First-principles data

BiRuO3 in R3c / PBEsol / V/N 12 Å^3/atom
SrLaGaO4 in I4mm / PBE+D3 / V/N 13 Å^3/atom
Cd3Ta in I4/mmm, at 8 GPa / PET-MAD-S 1.6 (machine-learned potential) / V/N 18 Å^3/atom
Ta3Ru2 in P4/mmm, +0.5% biaxial strain in the (100) plane / PBEsol / V/N 16 Å^3/atom
ZrO2 in Pca21, +1% biaxial strain in the (100) plane / PBEsol / V/N 11 Å^3/atom [measured: unstrained ZrO2 (Pca21): volume = 11.28 Å³/atom (diffraction)]
nitratine (NaNO3) / PET-MAD-S 1.6 (machine-learned potential) / V/N 12 Å^3/atom [measured: volume = 12.28 Å³/atom (diffraction)]
AgCuAs2S2 in Pmn21, -1% biaxial strain in the (010) plane / SevenNet-0 (machine-learned potential) / V/N 22 Å^3/atom
wurtzite SiGe in P63mc, -1.2% uniaxial strain along [11-20] / PET-OMAD-S (machine-learned potential) / V/N 21 Å^3/atom
4H-SiC, at 10 GPa / PBEsol+D3(BJ) / V/N 10 Å^3/atom [measured: SiC (51-layer polytype, R3m) at ambient pressure: volume = 10.34 Å³/atom (diffraction)]
AgCuAl2 in P2/m, (001) biaxial strain, ε = +2.4% / PET-OMAD-S (machine-learned potential) / V/N 15 Å^3/atom
LaCo2B2 in I4/mmm, (001) biaxial strain, ε = +1.6% / SevenNet-0 (machine-learned potential) / V/N 13 Å^3/atom
Ta2O5 in Pmmn / PBEsol / V/N 14 Å^3/atom [measured: Ta2O5 (Pmmm): volume = 12.73 Å³/atom (diffraction)]
Cd2SbCl in P3m1 / PET-OMat-S (machine-learned potential) / V/N 35 Å^3/atom
fcc Ca / PBEsol / V/N 41 Å^3/atom [measured: volume = 43.63 Å³/atom (299 K, diffraction)]
T2-Ta5B2Si / PET-OMat-S (machine-learned potential) / V/N 14 Å^3/atom
face-centered cubic Mo / PET-OMat-S (machine-learned potential) / V/N 16 Å^3/atom [measured: Mo (Im-3m): volume = 15.58 Å³/atom (diffraction)]
Al2NP in P3m1 / r2SCAN / V/N 15 Å^3/atom
pyrite-type PtSb2 in Pa-3 / MACE-MPA-0 (machine-learned potential) / V/N 23 Å^3/atom [measured: volume = 22.28 Å³/atom (diffraction)]
hcp Ni in P63/mmc, at 4.5 GPa / r2SCAN / V/N 10 Å^3/atom [measured: Ni (Fm-3m) at ambient pressure: volume = 10.94 Å³/atom (diffraction)]
InGaN2 in R-3m / GFN1-xTB (tight binding) / V/N 13 Å^3/atom
InAlP2 in P-4m2, +2% [001] uniaxial strain / PET-MAD-S 1.6 (machine-learned potential) / V/N 23 Å^3/atom
SnPbSSe in R3m / PBEsol / V/N 26 Å^3/atom
La6PdNi12Ag4 in Im-3m / PBE / V/N 18 Å^3/atom
In3Ga2AlP6 in P3m1, (0001) biaxial strain, ε = -1.2% / GFN1-xTB (tight binding) / V/N 24 Å^3/atom
RhCo6Ni5 in P3m1 / PBE / V/N 11 Å^3/atom
BaH2 in P42/mnm / r2SCAN / V/N 25 Å^3/atom [measured: BaH2 (Pnma): volume = 18.54 Å³/atom (diffraction)]
Lu3AsSe3 in R3m / r2SCAN / V/N 24 Å^3/atom
Sr2HfTiO6 in Fm-3m, (111) biaxial strain, ε = +0.8% / PBE / V/N 13 Å^3/atom
B1 PbTe, -2.4% [001] uniaxial strain / CHGNet 0.3.0 (machine-learned potential) / V/N 35 Å^3/atom [measured: unstrained PbTe (Fm-3m): volume = 29.18 Å³/atom (diffraction)]
ZrSiO4 in F-43m / MACE-MPA-0+D3(BJ) (machine-learned potential) / V/N 24 Å^3/atom [measured: ZrSiO4 (I41/amd): volume = 10.93 Å³/atom (diffraction)]
Mo2Ta2TiSe10 in P3m1 / vdW-DF-cx / V/N 21 Å^3/atom
MnFe in Pm-3m / MEAM (force field) / V/N 12 Å^3/atom